When a Cu atom occupying a Mg lattice site in chalcopyrite MgGeAs2 (on 1 of 8 sublattice sites) is calculated with hybrid DFT (HSE06), the theoretical max. energy gap near EF is 1.252 eV and the theoretical occupied-unoccupied gap is 0.000 eV. Measurements on Li2TiTeO6 (Pnn2) find a band gap of 3.67 eV. We ran M06-SX on Li2TiTeO6 (space group R3) and found that its theoretical max. energy gap near EF is 4.692 eV and its theoretical occupied-unoccupied gap is 4.692 eV.